When the (111) surface of Pt3Hg (Pm-3m, no. 221) (4.6-Å-thick slab) is calculated with PET-MAD-S 1.6 (machine-learned potential), the γ_surf is 1.21 J m-2.
We ran PBEsol on Br(Cl) in a sheet of ZrNCl (substituted fraction x = 1/8) (remark: doubtful) and found that its CBM depth below vacuum is 4.65 eV.
We ran PBEsol on Cd(Te)^0 (next to 1 Cd, 1 Pb and 4 Sn) in Pb2CdSn3Te6 (P4/mmm, no. 123) (24 atoms per supercell) and found that its mean radial displacement of the defect's first coordination shell (positive outward) is -0.023 Å and its largest displacement magnitude among host-lattice atoms is 0.211 Å.
When fluorite-type LaH2 (Fm-3m, no. 225) is calculated with r2SCAN+D4, the mean density of states in a window of roughly ±0.2 eV centred on EF is 0.300 states/eV per atom and the Fermi-surface average of vF is 5.393 10⁵ m/s.
When a two-dimensional crystal of W2MoTe2SSe3 is calculated with PBE+rVV10L (remark: doubtful), the CBM depth below vacuum is 3.47 eV.
When a slab cut parallel to the (0001) plane of Ru (thickness ~9 Å, Rh replacing the outermost Ru atoms) is calculated with PBE, the average nearest-neighbor distance is 2.631 Å, the out-of-plane distance between the outermost atoms is 6.357 Å and the first-neighbor distance from a substitutional site to the film's host atoms is 2.652 Å.
We ran GFN1-xTB (tight binding) on W2MoReS8 (Pmm2, no. 25) (remark: doubtful: it relaxed to a cell whose proportions differ from the given one's by over 8%) and found that its mean density of states in a window of roughly ±0.4 eV centred on EF is 0.217 states/eV per atom.
When Al substituting for B in a sheet of BP (1 in 16) is calculated with optB86b-vdW (remark: doubtful), the theoretical widest DOS gap near the Fermi level EF is 1.193 eV.
We ran LDA on TaAs (I4_1md, no. 109) and found that its E_form is -0.61 eV per atom.
When a neutral Sb interstitial in Ga3Sb2As (Imm2) (30-atom cell, from the pure elements) is calculated with PBEsol, the formation energy is 2.82 eV.
When ordered TaAs0.25P0.75 (C2, no. 5) is calculated with PET-OMAD-S (machine-learned potential), the polycrystalline shear wave velocity is 2.990 km s⁻¹ and the ΘD (elastic) is 394.6 K.
When the (100) surface of Ti2NbN3 (C2/m, no. 12) (12.9-Å-thick slab) is calculated with PBE, the mean density of states in a window of roughly ±0.2 eV centred on EF is 0.455 states/eV per atom.
We ran PBE on MgGeTi2O6 (R3) and found that its theoretical band-gap energy is 1.70 eV.
When Pb substituting for Al in MnFe2Al (Immm) (under +0.75% of biaxial strain in the (100) plane ({110} on the underlying cubic axes), 1 in 8) is calculated with PBEsol, the total spin moment ms of the cell is 0.901 μ_B and the max. atomic spin moment ms is 2.281 μ_B.
We ran PET-OMat-S (machine-learned potential) on Ga4Al3BN4As4 (P3m1, no. 156) and found that its cell volume per atom is 16.1 Å3/atom.
We ran r2SCAN on the (010) surface of TiAl2 (Cmmm) (6.0 Å film) (remark: doubtful: it includes the strain energy of another functional's geometry) and found that its γ_surf is 1.71 J m-2.
We ran r2SCAN on AuSb2 (Pa-3) (remark: doubtful: it includes the strain energy of another functional's geometry) and found that its E_form is -0.07 eV per atom. Experiment gives it a formation enthalpy of -19.5 kJ/mol (298 K).
We ran HSEsol on the (0001) surface of 4H-Ge (H-terminated 6.7 Å slab) and found that its E_vac − E_VBM is 4.98 eV.
We ran LDA on a neutral Mo-on-Ta antisite in TaMoS2Se2 (P3m1) (under -1.5% of biaxial strain in the (0001) plane, 24-atom cell) and found that its mean density of states in a window of roughly ±0.4 eV centred on EF is 0.318 states/eV per atom.
When the (001) surface of Nb5CN4 (I4/m) (8.8 Å film) is calculated with r2SCAN (remark: doubtful: it includes the strain energy of another functional's geometry), the γ_surf is 1.20 J m-2.
When P(S) (site 1 of 3) in ordered MoS0.75Se1.25 (P3m1, no. 156) (11.1% P substitution) is calculated with PBE+D3(BJ), the cell length a is 3.234 Å, the length of lattice vector c is 24.67 Å, the average distance from the impurity site to the 3 nearest atoms is 2.437 Å and the atomic volume change ΔΩ/Ω0 is -0.802 %.
When 4H-PbI2 (P63mc) is calculated with PBE+D3(BJ), the theoretical min. direct gap is 2.177 eV. As measured, PbI2 (P63mc) has an optical gap of 2.55 eV (nanostructure, 4 nm, 4 K, exciton photoluminescence peak wavelength).
We ran PBEsol on WTi3O8 (C222) and found that its cell volume per atom is 11.7 Å3/atom.
When Cl(S) (site 1 of 4) in Mo3ReS8 (Pmm2, no. 25) (6.25% Cl substitution) is calculated with PBE+D3(BJ), the cell length a is 3.126 Å, the b-axis lattice constant is 12.07 Å, the length of lattice vector c is 5.446 Å, the average distance from the impurity site to the 3 nearest atoms is 2.499 Å and the atomic volume change ΔΩ/Ω0 is 0.029 %.
When the (100) surface of Cd3SSe2 (I-4m2) (8.6 Å film) is calculated with revPBE, the theoretical band-gap energy is 1.57 eV.
When stibnite-type Bi2S3 is calculated with PBE+D3(BJ), the cell length a is 11.14 Å, the b-axis lattice constant is 3.977 Å, the length of lattice vector c is 10.96 Å, the calculated density is 7.032 g/cm³, the average nearest-neighbor distance is 2.688 Å and the average spacing between neighboring layers is 5.571 Å. When Bi2S3 (Pnma) is measured, a = 11.345, b = 3.994, c = 11.193 Å (diffraction, on the paper's own axes) and the density is 6.78 g/cm³ (bismuthinite).
We ran r2SCAN+D3(BJ) on Ca2N (R-3m) and found that its theoretical band-gap energy is 0.00 eV.
When the (010) surface of Fe3Al2Si3 (P-1) (11.8 Å film) is calculated with CHGNet 0.3.0 (machine-learned potential), the γ_surf is 0.99 J m-2.
When Hf(Ta) in Ta3Pb (Pm-3n, no. 223) (substituted fraction x = 1/24) is calculated with LDA (remark: doubtful), the mean density of states in a window of roughly ±0.4 eV centred on EF is 0.931 states/eV per atom.
We ran PET-OMAD-S (machine-learned potential) on PbSiGe2 (Cm) and found that its compression modulus is 54 GPa.
We ran HSE06@PBE on a slab cut parallel to the (0001) plane of CaMg2Sb2 (thickness t ≈ 8 Å) and found that its E_vac − E_VBM is 4.32 eV.
We ran PBEsol on hcp Al (P63/mmc) and found that its mean density of states in a window of roughly ±0.4 eV centred on EF is 0.420 states/eV per atom.